AgCa2LiCl6 in No. 146, P = 0.5 GPa
functional: HSE06 hybrid DFT
calculated lowest direct bandgap: 5.322 eV
median of the optical transition energies: 10.84 eV

CoCdCsH6 in No. 149, P = 3 GPa
functional: DD-r2SCANH
calculated lowest direct bandgap: 4.885 eV

pyrite-type RuS2
functional: DFT-LDA
calculated VBM–CBM gap: 0.7 eV
experiment: band gap 1.3 eV

ordered Ba0.5Sr0.5HgSb in No. 164, P = 4 GPa
functional: r2SCAN meta-GGA
V/N: 29 Å³/atom

Cu2SnIn in No. 164, P-3m1 ordering, 50% unlike pairs
functional: DFT (PBEsol)
electronic DOS in a window of about ±0.4 eV centered on the Fermi energy: 0.339 states/eV per atom

C7H10NO5P in P-1, at 2 GPa
functional: PET-OMAD-S+D3(BJ) (machine-learned potential)
V/N: 8 Å³/atom
experiment: C7H10NO5P (P-1) at ambient pressure: volume 9.23 Å³/atom (100 K, diffraction)

ZrTaSiSn in P3m1
functional: DFT (PBEsol)
V/N: 20 Å³/atom

ZrSe2 in R-3m
functional: HSE06+D3
compression modulus: 26 GPa

HfSrO3 in No. 63
functional: r2SCAN meta-GGA
formation energy from the elements: -3.7 eV per atom
experiment: HfSrO3 (Pnma): formation enthalpy -426.26 kcal/mol, or -3.6969 eV/atom (298 K)

In2Ta3Zr3 in No. 107
functional: r2SCAN meta-GGA
compression modulus: 125 GPa

Mo2Y2O7 pyrochlore, -1% (001) biaxial strain
functional: r2SCAN meta-GGA
calculated VBM–CBM gap: 0.0 eV

ordered GaP0.25As0.25Sb0.5 in No. 121
functional: MGGAC
remark: doubtful
me*: 0.35 mₑ